Calculated properties

1. Mo₃TiS₈ (space group P6̄m2): GFN1-xTB (tight binding) (remark: doubtful: it relaxed to a cell whose proportions differ from the given one's by over 8%; without LO-TO splitting) highest optical phonon frequency at Γ 403 cm-1
2. Bi₄Au₂YLu (space group P4mm): PBE (remark: without LO-TO splitting) highest optical phonon frequency at Γ 131 cm-1
3. MoWTaN₃ (space group P6̄m2): PET-OMAD-S (machine-learned potential) (remark: without LO-TO splitting) highest optical phonon frequency at Γ 548 cm-1
4. ordered AlP₀.₂₅Sb₀.₇₅ (space group Pmm2), -1% biaxial strain in the (001) plane: PBEsol (remark: without LO-TO splitting) highest optical phonon frequency at Γ 398 cm-1
5. GaBiPAs (space group P3m1): PET-OMat-S (machine-learned potential) (remark: without LO-TO splitting) highest optical phonon frequency at Γ 328 cm-1
6. Mo₂NbZrN₄ (space group P2/m): PET-OMat-S (machine-learned potential) (remark: without LO-TO splitting) highest optical phonon frequency at Γ 565 cm-1
7. α-quartz SiO2 (space group P3121), -0.5% biaxial strain in the (0001) plane: PBE (remark: without LO-TO splitting) highest optical phonon frequency at Γ 1127 cm-1; vs measured: unstrained SiO2 (P3221): highest zone-centre phonon 1157 cm⁻¹ (1.5 K, infrared reflectivity fit)
8. Mg₂BaP₂ (space group P3̄m1): PET-OMat-S (machine-learned potential) (remark: without LO-TO splitting) highest optical phonon frequency at Γ 296 cm-1
9. NbSiC2 (space group P63mc): PBE (remark: without LO-TO splitting) highest optical phonon frequency at Γ 688 cm-1
10. ordered CdS₀.₅Te₀.₅ (space group P3m1), +1% biaxial strain in the (0001) plane: LDA (remark: without LO-TO splitting) highest optical phonon frequency at Γ 263 cm-1
11. ordered WSe₁.₅S₀.₅, 2D sheet, -1% biaxial strain in its plane: Stillinger-Weber (force field) (remark: without LO-TO splitting) highest optical phonon frequency at Γ 456 cm-1
12. CoPtPdNi (space group Pmmm): PET-OMat-S (machine-learned potential) (remark: without LO-TO splitting) highest optical phonon frequency at Γ 227 cm-1
13. tetragonal ZrO₂, +2.4% biaxial strain in the (001) plane: PBE (remark: without LO-TO splitting) highest optical phonon frequency at Γ 609 cm-1; vs measured: unstrained ZrO2 (tetragonal, P42/nmc): highest zone-centre phonon 648 cm⁻¹ (powder, Raman spectroscopy)
14. In₃P₂Sb (space group I4̄m2): LDA (remark: without LO-TO splitting) highest optical phonon frequency at Γ 308 cm-1; vs measured: In3P2Sb (alloy, F-43m): highest zone-centre phonon 295 cm⁻¹ (film, room-temperature Raman scattering)
15. NiW (space group P4/mmm), -1.6% biaxial strain in the (001) plane: PBEsol (remark: without LO-TO splitting) highest optical phonon frequency at Γ 240 cm-1
16. MoWS₂Se₂ (space group P6̄m2), +1% biaxial strain in the (0001) plane: GFN1-xTB (tight binding) (remark: doubtful: it relaxed to a cell whose proportions differ from the given one's by over 8%; without LO-TO splitting) highest optical phonon frequency at Γ 392 cm-1
17. rock-salt InSb: PBEsol (remark: without LO-TO splitting) highest optical phonon frequency at Γ 109 cm-1; vs measured: InSb (zincblende, F-43m): highest zone-centre phonon 179.6 cm⁻¹ (300 K, polarized micro-Raman)
18. sapphire (Al₂O₃), at 10 GPa: rigid-ion Morse (force field) (remark: without LO-TO splitting) highest optical phonon frequency at Γ 963 cm-1; vs measured: Al2O3 (corundum, R-3c) at ambient pressure: highest zone-centre phonon 751 cm⁻¹ (ceramic, Raman backscattering)
19. LiGaO2 (space group P4/mmm), +1.6% uniaxial strain along [001]: SevenNet-l3i5+D3(BJ) (machine-learned potential) (remark: without LO-TO splitting) highest optical phonon frequency at Γ 593 cm-1
20. ScAg2In (space group Fm-3m): PBE (remark: without LO-TO splitting) highest optical phonon frequency at Γ 192 cm-1
21. BaAl2TiO6 (space group P4/mmm): SevenNet-l3i5 (machine-learned potential) (remark: without LO-TO splitting) highest optical phonon frequency at Γ 1014 cm-1
22. SnZrCa₂O₆ (space group P4/mmm): SevenNet-l3i5 (machine-learned potential) (remark: without LO-TO splitting) highest optical phonon frequency at Γ 819 cm-1
23. GeO₂ (space group I4₁/amd): PET-OMAD-S+D3(BJ) (machine-learned potential) (remark: without LO-TO splitting) highest optical phonon frequency at Γ 803 cm-1; vs measured: GeO2 (rutile, P42/mnm): highest zone-centre phonon 870 cm⁻¹ (single crystal, B2g, Raman)
24. ordered AlAs₀.₂₅P₀.₇₅ (space group P4̄3m): LDA (remark: without LO-TO splitting) highest optical phonon frequency at Γ 430 cm-1